DFT results

PET-OMat-S (machine-learned potential) run on In2Ga3AlN6 (Cm) (remark: without LO-TO splitting) finished: top zone-centre optical mode = 692 cm^-1
DFT-PBEsol run on ordered Cd₀.₅Zn₀.₅SiO₃ (R3, rhombohedral) finished: electron effective mass m* = 0.32 m_e
MACE-MPA-0 (machine-learned potential) run on MgO (Fm-3m) finished: shear modulus (VRH average) = 114.3 GPa, Young's modulus E in the Hill approximation = 272.7 GPa, second-order elastic constant C11 = 265.5 GPa, second-order elastic constant C12 = 88.88 GPa, second-order elastic constant C44 = 135.9 GPa, Hill-averaged Poisson ratio = 0.193; vs observed: shear modulus 130.3 GPa (rock salt, single crystal, 300 K, Brillouin light scattering with XRD), Young's modulus 320 GPa (cubic), C11 296.8 GPa (periclase, single crystal, 298 K), C12 95.1 GPa (rock salt, single crystal, 300 K, Brillouin light scattering with XRD), C44 148 GPa (periclase, single crystal, 298 K), Poisson's ratio 0.18 (rock salt, 293 K)
DFT-PBE run on PbSnO₂, sheet, +2% uniaxial strain in its plane, at right angles to a shortest lattice vector, other dimensions held finished: electron effective mass m* = 0.50 m_e
DFT-HSE06 run on BiSbSTe₂, sheet, -0.5% biaxial strain in its plane finished: computed E_gap = 1.2 eV
DFT-r2SCAN run on cadmium indium selenide (CdIn₂Se₄) (Aem2, orthorhombic) (remark: doubtful: it includes the strain energy of another functional's geometry) finished: energy difference ΔE with respect to the I4̄2m ordered configuration = 9.702 meV/atom
DFT-r2SCAN run on Al4P3As (Amm2), +2.4% uniaxial strain along [010] (remark: without LO-TO splitting) finished: top zone-centre optical mode = 428 cm^-1
DFT-PBE run on Ca₂Mn₃Ge₂ (Pmma, orthorhombic) finished: highest spin moment of any atom = 3.090 μB